First-principles data

[HSE06] Zr2SSe3, sheet: calculated smallest direct gap = 1.138 eV
[GFN1-xTB (tight binding)] h-BN (P63/mmc), +1% biaxial strain in the (0001) plane: calculated smallest direct gap = 3.259 eV; vs lab value: BN (hexagonal (layered), P63/mmc): smallest direct gap = 6.42 eV (film, 300 K, photocurrent excitation spectroscopy)
[HSEsol] Ge3Si3N8 (P-6, #174): calculated smallest direct gap = 4.617 eV
[PBE] Sc5In2N7 (R-3m), +0.75% biaxial strain in the (0001) plane: calculated smallest direct gap = 1.562 eV
[GW (G0W0@PBE)] Sb4S4BrI3 (Pm, #6) (remark: doubtful: the step to a band edge, which was taken from another method's bands, may not hold here): calculated smallest direct gap = 2.163 eV
[GLLB-SC] orthorhombic MgSiN2: calculated smallest direct gap = 7.061 eV; vs lab value: MgSiN2 (Pna21): smallest direct gap = 6.35 eV (film, optical transmittance)
[HSE06@PBE] SnZn2GeO6 (R3, #146), +2.4% equibiaxial strain in (0001): calculated smallest direct gap = 3.726 eV
[AM05] NbTaLi2O6 (R3, #146), +0.8% equibiaxial strain in (0001): calculated smallest direct gap = 3.386 eV